[HSE06@PBE] MgTaNbO6(100) surface in P-421m, slab thickness = 9.5 Å: calculated direct gap E_g,dir = 4.870 eV
[PBE0@PBE] LiGaS2 in Pna21, (010) surface, 15.8 Å film: calculated direct gap E_g,dir = 4.797 eV [experiment: bulk LiGaS2 (orthorhombic Pna21): band gap 4.15 eV (single crystal, optical absorption)]
[GGA-PBE] MgCd2S3(010) surface in Imm2, slab thickness = 12.2 Å: calculated direct gap E_g,dir = 2.044 eV
[BLYP] cubic lithium sulfide(110) surface, slab thickness = 8.1 Å: calculated direct gap E_g,dir = 3.629 eV
[r²SCAN] InGa3Sb4(11-20) surface in R3m, slab thickness = 11.2 Å: calculated direct gap E_g,dir = 0.688 eV [experiment: bulk Ga0.75In0.25Sb (alloy, F-43m): band gap 0.5 eV (polycrystal, 300 K, electrical and optical)]
[GGA-PBE] wurtzite gallium antimonide(10-10) surface in P63mc, slab thickness = 3.8 Å: calculated direct gap E_g,dir = 1.458 eV [experiment: GaSb (P63mc): band gap 0.84 eV (nanostructure, monochromated valence EELS onset)]
[GGA-PBEsol] SnGeO4 in I41md: calculated direct gap E_g,dir = 0.736 eV
[LDA] HfSnO4(100) surface in Cmmm, slab thickness = 10.3 Å: calculated direct gap E_g,dir = 0.999 eV